Calculated properties

eitelite Na2Mg(CO3)2 | HSE06 | theoretical band gap: 6.58 eV
stannite Cu2HgGeTe4 | r²SCAN+rVV10 | bulk modulus: 55 GPa
Mn2ZnGa (space group P4/mmm) | r2SCAN | bulk modulus: 90 GPa
LiY6S8 (space group Fm-3m) | r2SCAN | magnetic moment: 0.00 μB/atom
orthorhombic ZnAs | HSE06 | theoretical band gap: 0.90 eV [experiment: band gap = 0.9 eV (diffuse reflectance)]
SrCa2Sb2 (space group P-3m1) | derived from diffusion Monte Carlo on cohesion (with LDA's fixed nodes) and from the RPA on formation and cohesion (on r²SCAN's orbitals) | shortfall of the RPA's cohesive energy: 0.14 eV per atom
Zr6RhTe2 (space group P-62m) | r2SCAN | volume: 21.7 Å³/atom
Ca4As2S (space group I-42d), (211) slab | r2SCAN | surface energy: 0.79 J/m2
Ca3LaH8 (space group Pm-3m), wavelength: 633, thickness: 10 | r²SCAN, for the best-conducting or the mean polarisation | energy of the lowest plasmon for the best-conducting or the mean polarisation: 1.41 eV
Sr2MnSnO6 (space group Fm-3m) | r²SCAN+U | magnetic moment: 0.00 μB/atom
Ni2Mo3O8 (space group P6_3mc) | r²SCAN+U | formation energy: -1.67 eV/atom
Pm3Nb2N6 (space group I4/mmm) | r2SCAN | formation energy: -1.51 eV/atom
POBr2F (space group Pnma), (100) surface | r²SCAN+rVV10 | surface energy: 0.09 J/m2
thortveitite-type In2Ge2O7 (space group C2/m) | derived from the RPA on the volume (on r²SCAN's orbitals) | density by the RPA: 5.71 g/cm³
ScSbS3 (space group Pnma) | r²SCAN+rVV10 | magnetic moment: 0.00 μB/atom
CsMo3Se3 (space group P6_3/m) | r2SCAN | shear modulus: 17 GPa | Young's modulus: 43 GPa
Ga2SiS (space group P-3m1) | r²SCAN+rVV10 | bulk modulus: 43 GPa
SrAlH5 (space group Pbcm), (111) slab | r2SCAN | ionization potential: 5.44 eV
Sc5O7 (space group C2/m), (20-3) slab | r2SCAN | work function: 3.39 eV
Ti2ZnN (space group P6_3/mmc), double counting: fixed, bands: pbesol, kelvin: 600 | PBEsol+DMFT at 600 K with a fixed double counting, paramagnetic | paramagnet's gap by DMFT: 0.0 eV | mass enhancement by DMFT: 1.17 | electronic heat capacity coefficient γ by DMFT, per formula unit: 5.7 mJ/(mol K²) | paramagnet's largest lasting local moment along one axis by DMFT: 0.09 μB | largest instantaneous local moment along one axis by DMFT: 1.57 μB
Sc3HgN (space group Pm-3m) | r2SCAN | formation energy: -1.24 eV/atom
ZnMnF5 (space group C2/c) | r²SCAN+U | volume: 12.6 Å³/atom
Ca3SbN (space group Pm-3m) | AFQMC on cohesion (against r²SCAN) | correction by AFQMC to the cohesive energy: -0.20 eV per atom
Sb3Te2S2 (space group C2/m) | r²SCAN+rVV10 | formation energy: -0.10 eV/atom
Fe3GaSi2 (space group P-3m1) | r2SCAN | magnetic moment: 0.00 μB/atom
Rh7Pt (space group Fm-3m) | r2SCAN | formation energy: -0.01 eV/atom
Zn3Te2S (space group P3m1) | r²SCAN+rVV10 | density: 5.32 g/cm³ | energy above competing phases: 70 meV/atom | cohesive energy: 2.78 eV/atom
pyrochlore Lu2V2O7, double counting: following, kelvin: 600 | r²SCAN+DMFT at 600 K, paramagnetic | paramagnet's largest lasting local moment along one axis by DMFT: 0.98 μB
rhombohedral BiAlO3 (space group R3c), (01-12) surface | r²SCAN+rVV10 | surface energy: 1.11 J/m2
LuMn5Al7 (space group Imm2) | r2SCAN | formation energy: -0.32 eV/atom
SiSe (space group Cmc2_1) | HSE06 | theoretical band gap: 1.27 eV
alpha-TeO2 | HSE06 | theoretical least direct gap: 4.26 eV [experiment: smallest direct gap = 3.79 eV (alpha-TeO2 (paratellurite), powder, diffuse reflectance spectroscopy)]